At the DFT-HSE06 level, NaLaTe$_2$O$_8$ [I$\bar{4}$, #82] shows a calculated least direct gap of 4.46 eV, a density of 5.35 g/cm³ and an energy above competing phases of 40 meV/atom. At the DFT-HSE06 level, NaBi5O8 [P-1] shows a calculated least direct gap of 3.63 eV, a density of 7.52 g/cm³ and an energy above competing phases of 13 meV/atom. At the DFT-HSE06 level, Ag3CuS2 [I41/a] shows a calculated least direct gap of 1.97 eV and a calculated band gap with spin-orbit coupling of 1.95 eV. Experimentally, Ag3CuS2 (jalpaite, I41/amd) has a band gap of 1.05 eV (298 K, direct). Experimentally, Ag3CuS2 (room-temperature tetragonal, I41/amd) has a band gap of 1.05 eV (powder, 300 K, diffuse reflectance). According to DFT-HSE06, TlGeS$_2$ [Pnma, #62] has a calculated least direct gap of 2.35 eV. At the DFT-HSE06 level, Mg$_7$SiN$_6$ [Ibam, #72] shows a calculated least direct gap of 2.97 eV. At the DFT-HSE06 level, zirconium triselenide (ZrSe$_3$) [P2$_1$/m, #11] shows a calculated least direct gap of 1.10 eV and a calculated band gap with spin-orbit coupling of 0.64 eV. In experiments on it, the optical gap is 1.2 eV (ZrSe3 type, optical absorption). At the DFT-HSE06 level, orthorhombic germanium(II) sulfide [Pnma, #62] shows a calculated least direct gap of 1.76 eV and a calculated band gap with spin-orbit coupling of 1.61 eV. As measured, it has a smallest direct gap of 1.6 eV (single crystal, room-temperature absorption) and a band gap of 1.65 eV. According to DFT-HSE06, barium pyroselenite (BaSe$_2$O$_5$) [P2$_1$/c, #14] has a calculated least direct gap of 5.11 eV, a calculated band gap with spin-orbit coupling of 5.09 eV, a density of 4.64 g/cm³ and an energy above competing phases of -25 meV/atom. At the DFT-HSE06 level, Ba$_2$InO$_3$F [P4/nmm, #129] shows a calculated least direct gap of 4.47 eV, a calculated band gap with spin-orbit coupling of 3.62 eV, a density of 6.25 g/cm³ and an energy above competing phases of -14 meV/atom. Experiment gives it a band gap of 4.28 eV (powder, diffuse reflectance). At the DFT-HSE06 level, BaSb2O6 [P-31m] shows a calculated least direct gap of 5.01 eV, a density of 5.58 g/cm³ and an energy above competing phases of -181 meV/atom. At the DFT-HSE06 level, BaMg$_2$O$_3$ [P$\bar{3}$m1, #164] shows a calculated least direct gap of 3.13 eV and a calculated band gap with spin-orbit coupling of 2.79 eV. According to r2SCANh, ZnIn$_2$GeN$_4$ [I$\bar{4}$2m, #121] has a calculated least direct gap of 1.45 eV, a density of 6.63 g/cm³ and an energy above competing phases of 48 meV/atom. At the DFT-HSE06 level, Ba3MgSi2O8 [C2/c] shows a calculated least direct gap of 6.61 eV. According to DFT-HSE06, yttrium oxyorthogermanate (Y$_2$GeO$_5$) [C2/c, #15] has a calculated least direct gap of 5.87 eV, a density of 4.82 g/cm³ and an energy above competing phases of -14 meV/atom. Experimentally, Y2GeO5 (phase not stated) has a density of 4.83 g/cm³. According to DFT-HSE06, Be$_2$SnSiP$_4$ [I$\bar{4}$, #82] has a calculated least direct gap of 1.91 eV and a calculated band gap with spin-orbit coupling of 1.60 eV. At the DFT-HSE06 level, Zr$_6$Tl$_2$O [Fm$\bar{3}$m, #225] shows a calculated least direct gap of 0.22 eV and a calculated band gap with spin-orbit coupling of 0.13 eV.